DFT results

r2SCAN run on GeO2 (space group Pa-3) finished: volume = 9 Å³ per atom; vs lab value: GeO2 (P42/mnm): volume 9.21 Å³/atom (diffraction)
PET-MAD-S 1.6 (machine-learned potential) run on ordered Sn0.5Si0.5O2 (space group Cmmm, orthorhombic), biaxially strained by -1% in the (001) plane finished: volume = 10 Å³ per atom
PBE run on CoPd (space group R-3m, rhombohedral) finished: volume = 13 Å³ per atom
PET-OMat-S (machine-learned potential) run on ordered LaTa0.5Nb0.5N2 (space group P-6m2, hexagonal) finished: volume = 14 Å³ per atom
PBE run on La3Cr2Ga7 (space group Cmmm, orthorhombic) finished: volume = 22 Å³ per atom
SevenNet-l3i5+D3(BJ) (machine-learned potential) run on ordered MoS0.25Se1.75 (space group P3m1, trigonal) finished: volume = 20 Å³ per atom
PBE run on AgCuO4 (space group Imma), -1% uniaxial strain along [010] finished: volume = 13 Å³ per atom
SevenNet-0+D3(BJ) (machine-learned potential) run on ordered Zr0.5Ti0.5SSe (space group P3m1, trigonal) finished: volume = 21 Å³ per atom
GFN1-xTB (tight binding) run on GeBi4Te7 (space group P-3m1, trigonal), biaxially strained by +1% in the (0001) plane finished: volume = 29 Å³ per atom
MACE-MPA-0 (machine-learned potential) run on SrCu4As2 (space group R-3m, rhombohedral), biaxially strained by -3% in the (0001) plane finished: volume = 17 Å³ per atom; vs lab value: unstrained SrCu4As2 (R-3m): volume 17.08 Å³/atom (diffraction)
PBEsol run on HfSnO4 (space group P2/c, monoclinic) finished: volume = 14 Å³ per atom
PBE run on ordered Si0.5Ge0.5 (space group P-6m2, hexagonal) finished: volume = 22 Å³ per atom
PBE run on PbSiGe2 (space group P3m1, trigonal), biaxially strained by -1.6% in the (0001) plane finished: volume = 27 Å³ per atom
PBE+D3(BJ) run on WMo2ReSe8 (space group Pmm2), +1% biaxial strain in the (010) plane finished: volume = 20 Å³ per atom
MACE-MPA-0 (machine-learned potential) run on As2Sn2O7 (space group Fd-3m, cubic) finished: volume = 13 Å³ per atom
PBEsol run on Ni6SbTe2 (space group I4mm, tetragonal) finished: volume = 15 Å³ per atom
PBE run on NiSnSe (space group P213, cubic), biaxially strained by -1% in the (111) plane finished: volume = 19 Å³ per atom
WC run on InAl5N6 (space group Cm, monoclinic) finished: volume = 11 Å³ per atom
PBE run on H2TiTeO6 (space group R-3, rhombohedral) finished: volume = 9 Å³ per atom
PBEsol run on SbGa2AlN4 (space group P3m1, trigonal) finished: volume = 13 Å³ per atom
PET-MAD-S 1.6 (machine-learned potential) run on Li5AgCl6 (space group P-3m1, trigonal), uniaxial strain ∥ [1-100]: -4.5% finished: volume = 17 Å³ per atom
PBEsol run on HfTaMoC3 (space group P-3m1), at 10 GPa finished: volume = 11 Å³ per atom
LDA run on Cu2CdSnO4 (space group P-3m1, trigonal), biaxially strained by +1.6% in the (11-20) plane finished: volume = 14 Å³ per atom
LDA run on K2PtCl6-type Rb2TiCl6 finished: volume = 24 Å³ per atom; vs lab value: volume 27.13 Å³/atom (diffraction)
rev-vdW-DF2 run on TiSn2S3Se3 (space group P3m1, trigonal) finished: volume = 23 Å³ per atom
PBE run on PtMg2 (space group Fm-3m, cubic) finished: volume = 21 Å³ per atom
PET-OMAD-S+D3(BJ) (machine-learned potential) run on ordered Ga0.5Al0.5As (space group P3m1, trigonal), biaxially strained by +0.75% in the (0001) plane finished: volume = 22 Å³ per atom
PBEsol run on LaYSc2O6 (space group Cm, monoclinic), uniaxial strain ∥ [100]: +2.25% finished: volume = 13 Å³ per atom
PET-OMAD-S (machine-learned potential) run on ordered W0.4Mo0.6 (space group C2/m, monoclinic), uniaxial strain ∥ [001]: +2% finished: volume = 16 Å³ per atom
PET-OMat-S+D3(BJ) (machine-learned potential) run on Cs2BiVO4 (space group C2, monoclinic) finished: volume = 24 Å³ per atom
PBE run on ScGa2AlO6 (space group R3), +1.5% biaxial strain in the (0001) plane finished: volume = 10 Å³ per atom
PBE run on GaAlO3 (space group Cm, monoclinic), biaxially strained by -1% in the (100) plane finished: volume = 10 Å³ per atom